{"compound": "CaRhSb2", "space_group": "P4/nmm", "method": "PET-OMAD-S (machine-learned potential)", "mean atomic volume [Å3/atom]": 23.1}
{"compound": "In5NAs2Sb2", "space_group": "#8", "method": "PBEsol", "mean atomic volume [Å3/atom]": 27.9}
{"compound": "Y2Ga2S", "space_group": "#12", "method": "r²SCAN", "mean atomic volume [Å3/atom]": 21.1}
{"compound": "Be2ZnCdSTe3", "space_group": "#5", "method": "r²SCAN", "mean atomic volume [Å3/atom]": 24.6}
{"compound": "ZnGeO3 ilmenite", "method": "PBEsol", "mean atomic volume [Å3/atom]": 9.9}
{"compound": "Mg3PdAl3Ge2", "space_group": "#189", "method": "vdW-DF3-opt2", "mean atomic volume [Å3/atom]": 17.6}
{"compound": "Sr5Ga2", "space_group": "#15", "method": "PBEsol", "mean atomic volume [Å3/atom]": 38.7}
{"compound": "MoOCl4", "space_group": "#79", "method": "r2SCAN+rVV10", "mean atomic volume [Å3/atom]": 22.8}
{"compound": "VCr", "space_group": "#74", "method": "MACE-MPA-0 (machine-learned potential)", "mean atomic volume [Å3/atom]": 12.4}
{"compound": "SrAg2SbAs", "space_group": "P4/nmm", "method": "PBEsol", "mean atomic volume [Å3/atom]": 23.4}
{"compound": "SnPt2STe2Se3", "space_group": "#8", "method": "rVV10", "remark": "doubtful: it relaxed to a cell whose proportions differ from the given one's by over 8%", "mean atomic volume [Å3/atom]": 24.9}
{"compound": "Co2CuAl3", "space_group": "#123", "method": "PBEsol", "mean atomic volume [Å3/atom]": 11.8}
{"compound": "Be2GeSiAsP3", "space_group": "#1", "method": "r²SCAN", "mean atomic volume [Å3/atom]": 17.6}
{"compound": "Ni2CuAl4", "space_group": "#160", "method": "PET-OMat-S (machine-learned potential)", "mean atomic volume [Å3/atom]": 13.6}
{"compound": "HfTaNb", "space_group": "#107", "method": "PBEsol", "mean atomic volume [Å3/atom]": 18.9}
{"compound": "CuCdGaS3", "space_group": "#8", "method": "PBEsol", "mean atomic volume [Å3/atom]": 20.2}
{"compound": "TiRh4Zn2Ga", "space_group": "P4/mmm", "method": "PBEsol", "mean atomic volume [Å3/atom]": 13.4}
{"compound": "Cs3AuO", "space_group": "P63/mmc", "method": "SevenNet-l3i5+D3(BJ) (machine-learned potential)", "mean atomic volume [Å3/atom]": 36.4, "measured": "volume = 37.49 Å³/atom (diffraction)"}
{"compound": "Ba8Mg2InSn", "space_group": "I4/mmm", "method": "r²SCAN", "mean atomic volume [Å3/atom]": 49.0}
{"compound": "La2TeS2", "space_group": "#70", "method": "r²SCAN", "mean atomic volume [Å3/atom]": 34.9}
{"compound": "AgAlSe2", "space_group": "#156", "method": "PBEsol", "mean atomic volume [Å3/atom]": 20.9, "measured": "AgAlSe2 (I-42d): volume = 23.83 Å³/atom (diffraction)"}
{"compound": "La2Zn7Ag", "space_group": "#38", "method": "SOGGA", "mean atomic volume [Å3/atom]": 19.0}
{"compound": "In3Al2NP4", "space_group": "#8", "method": "r2SCAN+rVV10", "mean atomic volume [Å3/atom]": 20.9}
{"compound": "Ag3Hg2In3Se8", "space_group": "#81", "method": "PBEsol", "mean atomic volume [Å3/atom]": 27.7}